DFT results

HSE06@PBE run on LiNbO3-type LiTaO₃, +2.4% biaxial strain in the (11-20) plane, other dimensions held finished: calculated electronic band gap = 5.44 eV [measured: unstrained LiTaO3 (R3c): band gap = 4.7 eV]
MACE-MPA-0 (machine-learned potential) run on monoclinic ordered Mg₀.₅Zn₀.₅O (Cm, #8), Cm order with 50% unlike pairs finished: ΔE relative to the Cm ordered structure (56% unlike pairs) = 1.722 meV atom⁻¹
PBEsol run on hexagonal LuH₃O₃ (P6₃, #173) (remark: without LO-TO splitting) finished: highest optical phonon frequency at Γ = 3606 cm⁻¹
PBE run on monoclinic MoP₂ (C2/m, #12) finished: calculated electronic band gap = 0.00 eV [measured: MoP2 (orthorhombic Cmc21): band gap = 0 eV (metallic, no gap)]
LDA run on B5P3Sb2 (R3m) finished: V/N = 13.7 Å³/atom
PBEsol run on monoclinic Ni₃Sn₄ (C2/m, #12) finished: density of states N(E) averaged over approximately EF ± 0.2 eV = 0.404 states/eV per atom
r²SCAN run on stannite-type Cu₂HgGeS₄, +1.5% uniaxial strain along [110] finished: average strain perpendicular to the loading direction = -0.487 %
r²SCAN run on fcc Co finished: density of states N(E) averaged over approximately EF ± 0.2 eV = 0.640 states/eV per atom, avg. Fermi velocity vF = 5.502 10⁵ m/s, spin polarization around the Fermi energy = -60.25 %, G_VRH = 109.3 GPa, VRH-averaged elastic modulus E = 280.0 GPa, single-crystal elastic constant C11 = 288.7 GPa [measured: Young's modulus = 199.7 GPa (β (fcc), 298 K), C11 = 225 GPa (298 K); Co (ε, hcp, P63/mmc): shear modulus = 77.3 GPa]
PBEsol run on TiWN2 (P-6m2), +1% biaxial strain in the (0001) plane finished: (0001) out-of-plane strain = -0.645 %
SevenNet-0 (machine-learned potential) run on rhombohedral LiScF₄ (R3̄m, #166) finished: V/N = 11.5 Å³/atom
PET-OMAD-S (machine-learned potential) run on Sn3S2Se (P-3m1) (remark: without LO-TO splitting) finished: highest optical phonon frequency at Γ = 210 cm⁻¹
PBEsol run on monoclinic Cu₃In₂AlO₆ (C2/m, #12), +4.5% biaxial strain in the (010) plane finished: a = 15.55 Å, lattice parameter b = 3.018 Å, c-axis length = 7.055 Å, D_calc = 5.761 g/cm^3, average nearest-neighbor distance ⟨dNN⟩ = 1.966 Å, shortest In nearest-neighbour distance = 2.176 Å